PBEsol predicts that Cr2ZrTi2CO4 (Imm2) (same cell size and shape as Cr2ZrTi2CN4) has a net moment of 0.37 μB per atom. HSE06 predicts that Sr8SnPbO12 (R-3) has an onset of strong absorption (10 per μm) of 4.476 eV, a reflectance at 589 nm of 10.06 %, a refractive index at 589 nm of 1.929, an extinction coefficient at 589 nm of 0.000, a refractive index at 193 nm of 2.356 and an extinction coefficient at 193 nm of 0.450. PBEsol gives SrFe2Se6 (P-31m) (at a pressure of 1 GPa) (remark: doubtful: the cells may differ in a second way, such as a distortion that only some of them made, so their differences needn't come from the stated change) a lattice constant a of 6.633 Å, a lattice constant c of 5.174 Å, a density of 5.670 g/cm³, a mean distance to the nearest neighbour of 2.457 Å, a shortest distance from Fe to its first shell of neighbours of 2.382 Å and a longest distance from Fe to its first shell of neighbours of 2.382 Å. HSE06 predicts that Na2CaSiSe4 (I-42m) has a calculated band gap of 3.15 eV. G0W0+BSE predicts that CaHF (calcium fluoride hydride) (Pmmn) has a median energy of the optical transitions of 9.251 eV. MS2 gives FeSn (iron monostannide) (P6/mmm) (remark: doubtful: it includes the strain energy of another functional's geometry) an energy of formation of -0.09 eV per atom. N12 gives Co6Ni2AgAl6 (Fmmm) a density of states within about 0.4 eV of the Fermi level of 0.789 states/eV per atom, a spin polarisation near the Fermi level of -42.94 % and a largest spin moment on one atom of 1.130 μB. SevenNet-0 (machine-learned potential) gives In7NP3As3 (R3m) a shear modulus (Hill average) of 18.68 GPa, a Young's modulus (Hill average) of 49.97 GPa, an elastic constant C11 of 82.23 GPa, an elastic constant C12 of 41.22 GPa, an elastic constant C13 of 31.23 GPa and an elastic constant C33 of 88.74 GPa. r²SCAN+D3(BJ) predicts that MgGeO3 (magnesium metagermanate) (P2_1/m) (+3% [010] uniaxial strain) has a volume of 12.1 Å³ per atom. As measured, unstrained MgGeO3 (C2/c) has a volume of 10.88 Å³/atom (293 K, diffraction). GLLB-SC gives CdZn5SSe5 (P3m1) (-2.4% uniaxial strain along [11-20], other dimensions held) a calculated band gap of 2.16 eV. r2SCAN predicts that ZrFeC2 (P4/nmm) has a shear modulus (Hill average) of 129.7 GPa, a Young's modulus (Hill average) of 334.8 GPa, an elastic constant C11 of 434.7 GPa, an elastic constant C12 of 167.6 GPa, an elastic constant C13 of 170.6 GPa and an elastic constant C33 of 518.4 GPa. rev-vdW-DF2 predicts that SnPtSe4 (C2/m) has a shear modulus (Hill average) of 23.97 GPa, a Young's modulus (Hill average) of 60.58 GPa and a Poisson's ratio (Hill average) of 0.263. r²SCAN+D3(BJ) predicts that NbVI6 (P-31m) (-0.75% [11-20] uniaxial strain) has a net moment of 0.25 μB per atom. r2SCAN predicts that Cd3HgTe4 (Fmm2) (+1.5% [110] uniaxial strain) has a mean electron mass of 0.06 electron masses. r²SCAN+D3(BJ) predicts that C12H4N2Se2 (P-1) has an energy of formation of 0.27 eV per atom. TASK predicts that FrK2AgAu2Sb2 (C2/m) has a hole mass (harmonic mean over directions) of 0.507 m_e and a median energy of the optical transitions of 3.953 eV. PET-OMat-S (machine-learned potential) predicts that AuZn5 (P2_1/m) has a volume of 15.7 Å³ per atom. r2SCAN gives Ir2Pt7 (P-31m) an elastic constant C33 of 434.3 GPa, an elastic constant C44 of 90.38 GPa, a Poisson's ratio (Hill average) of 0.364, a longitudinal speed of sound in a polycrystal of 4.377 km/s, a transverse speed of sound in a polycrystal of 2.023 km/s and an elastic Debye temperature of 274.8 K. PBEsol gives RhPdO2 (R-3m) (-0.8% uniaxial strain along [0001]) a density of states within about 0.2 eV of the Fermi level of 0.164 states/eV per atom, a mean Fermi velocity of 5.351 10⁵ m/s, an energy relative to the unstrained cell of 0.702 meV/atom and a uniaxial stress, positive in tension of -2.317 GPa. r2SCAN gives K5AgO2Te (P4/mmm) a hole mass (harmonic mean over directions) of 1.997 m_e, a shear modulus (Hill average) of 11.27 GPa, a Young's modulus (Hill average) of 29.30 GPa, an elastic constant C11 of 44.58 GPa and an elastic constant C12 of 8.99 GPa. r2SCAN predicts that MoRh6Sn (P4/mmm) has an energy of formation of -0.30 eV per atom. LDA predicts that W2NiAl3 (R-3m) (remark: doubtful: it includes the strain energy of another functional's geometry) has an energy of formation of -0.28 eV per atom. PBEsol predicts that elpasolite Cs2KInF6 (Fm-3m) has a Poisson's ratio (Hill average) of 0.297, a longitudinal speed of sound in a polycrystal of 3.544 km/s, a transverse speed of sound in a polycrystal of 1.903 km/s and an elastic Debye temperature of 234.6 K. DD-r²SCANH gives MgCdZn4Te6 (P3m1) a calculated band gap of 2.09 eV. r2SCAN predicts that Ni5Sn (C2/m) (in the ferromagnetic phase) has a net moment of 0.27 μB per atom. optB86b-vdW gives MnAl2Ge (Cmcm) a net moment of 0.10 μB per atom. LDA gives Nb2MnFeIr2Al2 (P-4m2) (+0.75% biaxial strain in the (001) plane) a density of states within about 0.2 eV of the Fermi level of 0.314 states/eV per atom, a spin polarisation near the Fermi level of 64.52 %, a largest spin moment on one atom of 1.039 μB, an energy relative to the unstrained cell of 1.670 meV/atom and a mean in-plane stress, positive in tension of 2.459 GPa. r2SCAN predicts that AgCr4MnSe8 (F-43m) (-2.4% equibiaxial strain in (001)) has a calculated band gap of 0.00 eV. r2SCAN predicts that TiO2 (titania) (P6_3/mmc) has a mean electron mass of 1.03 electron masses. Experimentally, TiO2 (anatase, I41/amd) has an electron mass of 1 m_e (approximate). HSE06 gives MnTeS2 (R-3m) a density of states within about 0.2 eV of the Fermi level of 0.419 states/eV per atom, a spin polarisation near the Fermi level of 45.18 % and a largest spin moment on one atom of 3.805 μB. MS-PBEl gives BaLuCuFeO5 (P4mm) (+1.5% axial strain along [110] at fixed cross-section) (remark: not the ground state) a calculated band gap of 0.00 eV. LDA predicts that FeCoPd6 (P4/mmm) (at 2.5 GPa) has a density of states within about 0.2 eV of the Fermi level of 1.426 states/eV per atom, a spin polarisation near the Fermi level of -59.58 % and a largest spin moment on one atom of 3.125 μB.